{"compound": "TiGe", "space_group": "F-43m", "method": "PW91", "remark": "doubtful: the cell is unstable against strain in DFT", "second-order elastic constant C11 [GPa]": 51.87, "second-order elastic constant C12 [GPa]": 65.69, "second-order elastic constant C44 [GPa]": -11.94}
{"compound": "KBiO2", "space_group": "P4mm", "method": "r²SCAN+D4", "remark": "doubtful: the cell is unstable against strain in DFT", "second-order elastic constant C11 [GPa]": 65.52, "second-order elastic constant C12 [GPa]": 108.4, "second-order elastic constant C13 [GPa]": 29.80, "second-order elastic constant C33 [GPa]": 32.45, "second-order elastic constant C44 [GPa]": 28.00}
{"compound": "cobalt metal (Co)", "space_group": "Fm-3m", "method": "WC", "second-order elastic constant C11 [GPa]": 323.7, "second-order elastic constant C12 [GPa]": 207.6, "second-order elastic constant C44 [GPa]": 167.5, "ν (Hill average)": 0.306, "longitudinal wave speed cL in a polycrystal [km/s]": 6.488, "transverse sound velocity vt of the polycrystalline aggregate [km/s]": 3.429, "measured": "C11 = 225 GPa (298 K), C12 = 160 GPa (298 K), C44 = 92 GPa (298 K), Poisson's ratio = 0.337 (β (fcc), 298 K); Co (P63/mmc): transverse speed of sound = 3.049 km/s (298 K); Co (hcp, P63/mmc): longitudinal speed of sound = 5730 m/s (293 K)"}
{"compound": "Mg", "space_group": "Im-3m", "method": "SevenNet-0 (machine-learned potential)", "second-order elastic constant C11 [GPa]": 30.74, "second-order elastic constant C12 [GPa]": 33.32, "second-order elastic constant C44 [GPa]": 16.03}
{"compound": "LuCoTeSe", "space_group": "P3m1", "method": "PET-OMat-S (machine-learned potential)", "remark": "doubtful: it relaxed to a cell whose proportions differ from the given one's by over 8%", "second-order elastic constant C11 [GPa]": 82.19, "second-order elastic constant C12 [GPa]": 27.51, "second-order elastic constant C13 [GPa]": 30.31, "second-order elastic constant C33 [GPa]": 89.53, "second-order elastic constant C44 [GPa]": -20.60}
{"compound": "ScBN2", "space_group": "P3m1", "method": "DFT-PBE", "remark": "doubtful: the cell is unstable against strain in DFT", "second-order elastic constant C11 [GPa]": -17680, "second-order elastic constant C12 [GPa]": 17970, "second-order elastic constant C13 [GPa]": 140.1, "second-order elastic constant C33 [GPa]": 392.4, "second-order elastic constant C44 [GPa]": -1734}
{"compound": "WRuAl3", "space_group": "I4mm", "method": "PET-OMat-S (machine-learned potential)", "second-order elastic constant C11 [GPa]": 173.7, "second-order elastic constant C12 [GPa]": 194.7, "second-order elastic constant C13 [GPa]": 149.9, "second-order elastic constant C33 [GPa]": 196.8, "second-order elastic constant C44 [GPa]": 117.1}
{"compound": "PdPtS2", "space_group": "P-3m1", "method": "DFT-PBEsol", "remark": "doubtful: the cell is unstable against strain in DFT", "second-order elastic constant C11 [GPa]": 156.6, "second-order elastic constant C12 [GPa]": 151.6, "second-order elastic constant C13 [GPa]": 123.1, "second-order elastic constant C33 [GPa]": 214.4, "second-order elastic constant C44 [GPa]": -17.71}
{"compound": "Cs2Zn3N2Te", "space_group": "P6/mmm", "method": "MACE-MPA-0 (machine-learned potential)", "second-order elastic constant C11 [GPa]": 69.28, "second-order elastic constant C12 [GPa]": 50.19, "second-order elastic constant C13 [GPa]": 5.07, "second-order elastic constant C33 [GPa]": 43.38, "second-order elastic constant C44 [GPa]": -0.40}
{"compound": "ordered Sc0.5Ga0.5N", "space_group": "R-3m", "system": "fixed ScInN2 cell", "method": "DFT-PBEsol", "second-order elastic constant C11 [GPa]": 258.7, "second-order elastic constant C12 [GPa]": 64.06, "second-order elastic constant C13 [GPa]": 10.07, "second-order elastic constant C33 [GPa]": 294.6, "second-order elastic constant C44 [GPa]": 21.57}
{"compound": "Zr3C2", "space_group": "P63/mmc", "method": "PET-MAD-S 1.6 (machine-learned potential)", "second-order elastic constant C11 [GPa]": 279.0, "second-order elastic constant C12 [GPa]": 59.59, "second-order elastic constant C13 [GPa]": 56.38, "second-order elastic constant C33 [GPa]": 293.2, "second-order elastic constant C44 [GPa]": -32.17}
{"compound": "RePtSb", "space_group": "F-43m", "method": "DFT (LDA)", "remark": "doubtful: the cell is unstable against strain in DFT", "second-order elastic constant C11 [GPa]": 119.0, "second-order elastic constant C12 [GPa]": 206.2, "second-order elastic constant C44 [GPa]": -75.87}
{"compound": "K2CdF2Br2", "space_group": "P4/mmm", "method": "SevenNet-l3i5+D3(BJ) (machine-learned potential)", "second-order elastic constant C11 [GPa]": 52.65, "second-order elastic constant C12 [GPa]": 16.31, "second-order elastic constant C13 [GPa]": 4.00, "second-order elastic constant C33 [GPa]": 23.16, "second-order elastic constant C44 [GPa]": -1.36}
{"compound": "Sn2N2S", "space_group": "P63/mmc", "method": "PET-OMAD-S (machine-learned potential)", "remark": "doubtful: the cell is unstable against strain in DFT", "second-order elastic constant C11 [GPa]": 165.2, "second-order elastic constant C12 [GPa]": 169.0, "second-order elastic constant C13 [GPa]": 100.7, "second-order elastic constant C33 [GPa]": 169.5, "second-order elastic constant C44 [GPa]": -16.44}
{"compound": "tin(IV) oxide (SnO2)", "space_group": "P42/nmc", "method": "AM05", "remark": "doubtful: the cell is unstable against strain in DFT", "second-order elastic constant C11 [GPa]": 259.9, "second-order elastic constant C12 [GPa]": 237.8, "second-order elastic constant C13 [GPa]": 76.22, "second-order elastic constant C33 [GPa]": 212.6, "second-order elastic constant C44 [GPa]": -7.15}
{"compound": "body-centered cubic elemental ruthenium", "method": "DFT-PBEsol", "remark": "doubtful: the cell is unstable against strain in DFT", "second-order elastic constant C11 [GPa]": 63.38, "second-order elastic constant C12 [GPa]": 447.1, "second-order elastic constant C44 [GPa]": 190.9}